DFT results

compound, symmetry, experiment, functional, result
TbB2, P6/mmm, volume 12.20 Å³/atom (diffraction), vdW-DF-cx, volume 12 Å3/atom
rutile CoF2, -, "ordered moment 2.57 μB (rutile, powder, for Co, neutron diffraction)", DFT (LDA), spin moment per Co atom 2.37 μB
Rb2Zn3(SeO3)4, No. 14, -, r2SCAN+D4, formation enthalpy -1.3 eV atom⁻¹
B1 PbSe, -, "shear modulus 25.3 GPa (rock salt, ultrasonic sound velocity), Young's modulus 65.2 GPa (rock salt, ultrasonic sound velocity), Poisson's ratio 0.291 (isotropic average of measured elastic constants), C11 123.7 GPa (rock salt, 298 K), C12 19.8 GPa (rock salt, 195.8 K)", BEEF-vdW, rigidity modulus μ of the isotropic aggregate 26.0 GPa; aggregate Young's modulus 65.1 GPa; polycrystalline Poisson's ratio ν 0.253; elastic stiffness coefficient c11 108 GPa; elastic stiffness coefficient c12 11.8 GPa; elastic stiffness coefficient c13 11.8 GPa
GaMo4S8, No. 216, -, HSEsol, magnetization M 0.1 μ_B/atom
Tl2Hg3Te4, No. 15, optical gap 0.9 eV (at an unstated temperature), PBE0, theoretical electronic band gap 2.1 eV
B2 HfRu, No. 221, formation enthalpy -184 kJ/mol (by calorimetry), MS2, formation enthalpy -0.8 eV atom⁻¹
CaAlSiN3, No. 9, -, DFT-r2SCAN, formation enthalpy -1.5 eV atom⁻¹
perovskite BaZrS3, -, -, rev-vdW-DF2, formation enthalpy -2.0 eV atom⁻¹
β-K2CrO4, -, "a = 5.92 Å (oP28, on the paper's own axes)", r2SCANh, cell length a 7.619 angstrom; unit-cell edge length b 5.847 angstrom; length of lattice vector c 10.333 angstrom
Ta2AlC MAX phase, -, bulk modulus 251 GPa (by compression in a diamond-anvil cell), PBE+D3, B_0 208 GPa
YAg, Pm-3m, "formation enthalpy -53.6 kJ/mol, or -0.278 eV/atom", "MACE-MPA-0 (a learned potential that was trained on PBE), at its own relaxed structure and not DFT's", formation enthalpy -0.3 eV atom⁻¹